Computed values

Compound	Symmetry	Case	Method	Remark	Result	measured
Ga2AlN3	Cc	Cd substituting for Al, 1 in 6	HSE	doubtful: the cell isn't fully relaxed	substitution energy 6.63 eV	-
Al2SiO5	Cmcm	-	r²SCAN	-	static k value 11.3	Al2SiO5 (sillimanite, Pnma): static permittivity 11 (298 K)
Cd4Zn3S6Se	R3m	neutral S vacancy (site 6 of 6), 42-atom cell, from the pure elements	GGA-PBEsol	-	ΔEf 2.58 eV	-
HfRu2In	P4/mmm	neutral Hf vacancy, 32-atom cell	HSE	-	density of states N(E) averaged over approximately EF ± 0.4 eV 0.473 states/eV per atom	-
Li₂BaAs₂	No. 139	-	DFT-LDA	-	average volume per atom 20.6 Å3/atom	-
ordered Mg₀.₄Cd₀.₆Se₀.₄Te₀.₆	No. 8	-	GGA-PBEsol	without LO-TO splitting	highest phonon wavenumber at q = 0 (without LO–TO splitting) 272 1/cm	-
In5GaAs2Sb4	Pm	Sn substituting for Sb (site 4 of 4), 1 in 8	r²SCAN+SOC	-	density of states N(E) averaged over approximately EF ± 0.4 eV 0.461 states/eV per atom	-
CaI2	-	sheet	HISS	-	electron affinity χ 2.28 eV	-
CaRuCuSi₂	-	film with its surfaces parallel to the (100) planes, roughly 8 Å in thickness, outermost Ca sites occupied by La	r²SCAN	doubtful	density of states N(E) averaged over approximately EF ± 0.2 eV 0.478 states/eV per atom	-
Ta4PtNi	P4/mcc	(101) surface, 5.9 Å film	WC	doubtful: it includes the strain energy of another functional's geometry	surface energy σ 3.03 J m-2	-
V₄CrCo	No. 123	(110) surface, 8.2 Å slab	GGA-PBEsol	-	surface energy σ 2.94 J m-2	-
AuBiOSe	No. 4	-	GGA-PBEsol	-	cell length a 5.625 Å; b 5.701 Å; c-axis lattice parameter 10.38 Å	-
MgZrRh	No. 62	-	GGA-PBEsol	-	density of states N(E) averaged over approximately EF ± 0.4 eV 0.611 states/eV per atom	-
Cs₂Ni₃S₄	No. 69	-	DD-RSH-CAM	-	calculated band gap Eg 3.96 eV	-
ZrPdSn	No. 194	-	r²SCAN	-	average volume per atom 19.3 Å3/atom	ZrPdSn (F-43m): volume 21.05 Å³/atom (diffraction)
Nb₄VN₅	No. 187	neutral vanadium-site vacancy, calculated in a cell of 40 atoms	r²SCAN	-	density of states N(E) averaged over approximately EF ± 0.4 eV 0.262 states/eV per atom; near-EF spin polarization 29.67 %; total spin magnetic moment of the cell 1.771 μ_B; maximum atom-resolved spin moment 0.600 μ_B	-
HfCoAl₂	No. 123	titanium substitutional on hafnium, sublattice concentration 1/8	HSE	-	density of states N(E) averaged over approximately EF ± 0.4 eV 0.377 states/eV per atom; near-EF spin polarization -21.85 %; maximum atom-resolved spin moment 1.409 μ_B	-
Hf6PdAs2	P31m	Y substituting for Hf (4-fold site), 1 in 18	r²SCAN+SOC	doubtful: it includes the strain energy of another functional's geometry	substitution energy 0.58 eV	-
Cs₂SnSb₂	No. 15	selenium substitutional on antimony, sublattice concentration 1/12	HSE	-	substitution energy -0.66 eV	-
ZrAu₂Al	No. 194	(10-10) surface, 11.5 Å slab	PET-OMat-S (machine-learned potential)	-	surface energy σ 1.54 J m-2	-
Sn₂HgS₃	No. 139	-	SevenNet-l3i5 (machine-learned potential)	-	lowest zone-centre optic mode frequency (negative when imaginary) -83.16 1/cm	-
Ca₃Pt₄Ga₂	No. 12	-	HSE	-	calculated band gap Eg 0.00 eV	-
Ta3Cr8Ga	P3m1	neutral Cr vacancy (site 2 of 4), 36-atom cell	r²SCAN-L	-	density of states N(E) averaged over approximately EF ± 0.4 eV 0.904 states/eV per atom	-
BaCaMnTe₃	No. 63	arsenic substitutional on tellurium (6-fold site), sublattice concentration 1/18	WC	not the ground state	total spin magnetic moment of the cell 29 μ_B; maximum atom-resolved spin moment 4.313 μ_B	-
Co₃Ag₂Cu₂	No. 160	-	MACE-MPA-0 (machine-learned potential)	-	bulk modulus 132 GPa	-
Sc₆WSb₂	No. 189	-	GGA-PBEsol	-	E_form -0.53 eV atom⁻¹	-
Co₂WSiGe	No. 63	-	GGA-PBEsol	-	average volume per atom 12.6 Å3/atom	-
CoNiCuSi	F-43m	Au substituting for Co, 1 in 8	DFT-LDA	-	density of states N(E) averaged over approximately EF ± 0.4 eV 0.626 states/eV per atom; maximum atom-resolved spin moment 0.001 μ_B	-
YAgTe₂O₈	No. 82	vanadium substitutional on tellurium (site 1 of 2), sublattice concentration 1/8	r²SCAN+D3(BJ)-ATM	doubtful	substitution energy -4.55 eV	-
B2 CoAl	Pm-3m	Cd substituting for Al, 1 in 16	r²SCAN	-	cell length a 2.841 Å; average distance from the dopant site to its 8 nearest neighbors 2.532 Å; per-atom volume change ΔV/V0 1.906 %	-
scandium aluminate	-	film with its surfaces parallel to the (010) planes, film thickness ~8 Å, plane indexed on the ordered lattice	r²SCAN	-	ionization potential 5.65 eV	-
Al₄PN₃	No. 221	-	GGA-PBEsol	-	bulk modulus 190 GPa	-